Crystal  Symmetry  Case  lab value  Method  Remark  Result
Cd₅ZnSe₅Te  Pmm2, #25  neutral V_Cd (site 3 of 5), supercell of 24 atoms  -  r2SCAN  -  theoretical largest gap near EF 1.303 eV; theoretical gap between the highest occupied and lowest unoccupied levels 1.303 eV
CuZrBr6  C2  neutral H interstitial, 32-atom cell  -  BEEF-vdW  doubtful: the moment doesn't fit the electron count, so bands are partly filled on this k-mesh  theoretical largest gap near EF 1.757 eV; theoretical gap between the highest occupied and lowest unoccupied levels 0.000 eV
Y₅ScN₆  C2/m, #12  -  -  HSE06  -  theoretical largest gap near EF 1.075 eV; theoretical gap between the highest occupied and lowest unoccupied levels 1.075 eV
pseudobrookite-type magnesium dititanate  -  W_Mg, 1 in every 6 substituted  undoped MgTi2O5 (Cmcm): band gap = 3.6 eV (298 K)  HSE06  -  theoretical largest gap near EF 3.243 eV; theoretical gap between the highest occupied and lowest unoccupied levels 0.304 eV; net spin magnetization integrated over the cell 4 μB
CuZnF₅  C2/c, #15  -  -  HSE06  not the ground state  theoretical largest gap near EF 3.311 eV; theoretical gap between the highest occupied and lowest unoccupied levels 2.236 eV; largest local magnetic moment (spin contribution) 1.332 μB
La2FeAlO6  C2/m  -  -  mBJ  doubtful  theoretical largest gap near EF 2.094 eV
Ca₂SnTe₃  C2/m, #12  -  -  HSE06  -  theoretical largest gap near EF 1.589 eV; theoretical gap between the highest occupied and lowest unoccupied levels 1.589 eV
Cs₂AuBi  Cmcm, #63  -  -  PBEsol0  -  theoretical largest gap near EF 2.010 eV; theoretical gap between the highest occupied and lowest unoccupied levels 2.010 eV
Ga₃BN₃P  P3m1, #156  neutral N_P, supercell of 32 atoms  -  LDA  -  theoretical largest gap near EF 0.612 eV; theoretical gap between the highest occupied and lowest unoccupied levels 0.612 eV
ZrPtSe₄  C2/m, #12  neutral Liᵢ, supercell of 36 atoms  -  HSE06+D3(BJ)  -  theoretical largest gap near EF 0.809 eV; theoretical gap between the highest occupied and lowest unoccupied levels 0.000 eV
Cd3ZnSe3Te  Pm  neutral Zn-on-Cd antisite (site 1 of 3), 32-atom cell  -  r²SCAN+D3(BJ)-ATM  -  theoretical largest gap near EF 1.142 eV; theoretical gap between the highest occupied and lowest unoccupied levels 1.142 eV
AgInTe2  I-42d  Mo substituting for Ag, 10% Mo  undoped AgInTe2 (chalcopyrite, I-42d): band gap = 0.96 eV  r2SCAN  doubtful: the moment doesn't fit the electron count, so bands are partly filled on this k-mesh  theoretical largest gap near EF 0.277 eV; theoretical gap between the highest occupied and lowest unoccupied levels 0.000 eV
K₂BaBiH  P2/m, #10  La_Ba, 1 in every 6 substituted  -  HSE06  -  theoretical largest gap near EF 0.866 eV; theoretical gap between the highest occupied and lowest unoccupied levels 0.000 eV
AlNbO₄ (aluminum niobate)  F4̄3m, #216  P_O, 1 in every 16 substituted  -  AM05  -  theoretical largest gap near EF 2.085 eV; theoretical gap between the highest occupied and lowest unoccupied levels 0.949 eV
ordered Mg₀.₄Cd₀.₆S₀.₂Se₀.₈  Cm, #8  neutral V_Mg (next to 3 S and 1 Se), supercell of 30 atoms  -  LDA  doubtful: the moment doesn't fit the electron count, so bands are partly filled on this k-mesh  theoretical largest gap near EF 1.014 eV; theoretical gap between the highest occupied and lowest unoccupied levels 0.000 eV
Lu₂ScAlO₆  C2/m, #12  Y_Sc, 1 in every 4 substituted  -  PBEsol  -  theoretical largest gap near EF 3.689 eV; theoretical gap between the highest occupied and lowest unoccupied levels 3.689 eV
ordered CuAlS₁.₅Te₀.₅  C2, #5  As_Te, 1 in every 4 substituted  -  M05  -  theoretical largest gap near EF 1.691 eV; theoretical gap between the highest occupied and lowest unoccupied levels 1.475 eV; net spin magnetization integrated over the cell 1 μB; largest local magnetic moment (spin contribution) 0.220 μB
ScCu₂InO₄  C2/m, #12  -  -  HISS  -  theoretical largest gap near EF 3.475 eV; theoretical gap between the highest occupied and lowest unoccupied levels 3.475 eV
monoclinic lanthanum tantalate  P2₁/c, #14  Sc_Ta, 1 in every 4 substituted  -  LDA  -  theoretical largest gap near EF 3.200 eV; theoretical gap between the highest occupied and lowest unoccupied levels 0.082 eV
MgLa3AlS7  P63  Sb substituting for S (site 3 of 3), 1 in 14  -  LDA  doubtful: the moment doesn't fit the electron count, so bands are partly filled on this k-mesh  theoretical largest gap near EF 1.237 eV; theoretical gap between the highest occupied and lowest unoccupied levels 0.000 eV
Cs₂Li₃GaO₄  Ibam, #72  Ni_Li (site 2 of 2), 1 in every 12 substituted  -  evGW0@r²SCAN  -  theoretical largest gap near EF 2.555 eV; theoretical gap between the highest occupied and lowest unoccupied levels 2.555 eV
KSrBrI2  Cmcm  neutral Sr-on-I antisite, 30-atom cell  -  HISS  -  theoretical largest gap near EF 3.177 eV; net spin magnetization integrated over the cell 1 μB; largest local magnetic moment (spin contribution) 0.168 μB
NiAs-type barium oxide  -  Ca_Ba, 1 in every 18 substituted  undoped BaO (phase not stated): band gap = 3.98 eV (2 K, direct, at X)  PBEsol+D3(BJ)  -  theoretical largest gap near EF 2.335 eV; theoretical gap between the highest occupied and lowest unoccupied levels 2.335 eV
Cs₃AgF₄  Immm, #71  -  -  HSE06  -  theoretical largest gap near EF 4.070 eV; theoretical gap between the highest occupied and lowest unoccupied levels 4.070 eV
Bi₂Si₃O₉  P6₃/m, #176  Ta_Bi, 1 in every 4 substituted  -  RS-DDH  -  theoretical largest gap near EF 4.199 eV; theoretical gap between the highest occupied and lowest unoccupied levels 4.199 eV
Y2Si2O7  P21/m  Ge substituting for Si (site 1 of 2), 1 in 8  -  r²SCAN+rVV10  -  theoretical largest gap near EF 5.506 eV; theoretical gap between the highest occupied and lowest unoccupied levels 5.506 eV
Sr2CaWO6  P21/c  -  optical gap = 3.6 eV (at room temperature, from the onset of optical absorption)  EV93  -  theoretical largest gap near EF 3.467 eV; theoretical gap between the highest occupied and lowest unoccupied levels 3.467 eV
ordered MoS₀.₅SeTe₀.₅  Pmn2₁, #31  neutral V_Te, supercell of 24 atoms  -  HSE06  -  theoretical largest gap near EF 0.514 eV; theoretical gap between the highest occupied and lowest unoccupied levels 0.514 eV
SrY₂O₄ (strontium yttrium oxide)  Cmcm, #63  -  SrY2O4 (Pnma): band gap = 6.1 eV (vacuum-ultraviolet reflectance)  rev-vdW-DF2  -  theoretical largest gap near EF 3.079 eV; theoretical gap between the highest occupied and lowest unoccupied levels 3.079 eV
InGaBAs₃  Imm2, #44  C_As (next to 2 B), 1 in every 15 substituted  -  HSE06  -  theoretical largest gap near EF 0.323 eV; theoretical gap between the highest occupied and lowest unoccupied levels 0.000 eV
ordered Cd₀.₅Hg₀.₅Te  -  Ga_Hg in a sheet, 1 in every 8 substituted  -  vdW-DF2  -  theoretical largest gap near EF 0.517 eV; theoretical gap between the highest occupied and lowest unoccupied levels 0.000 eV
ZrSe₂I₂  -  Hf_Zr in a sheet, 25% Hf doping  -  r2SCAN  -  theoretical largest gap near EF 1.664 eV; theoretical gap between the highest occupied and lowest unoccupied levels 1.664 eV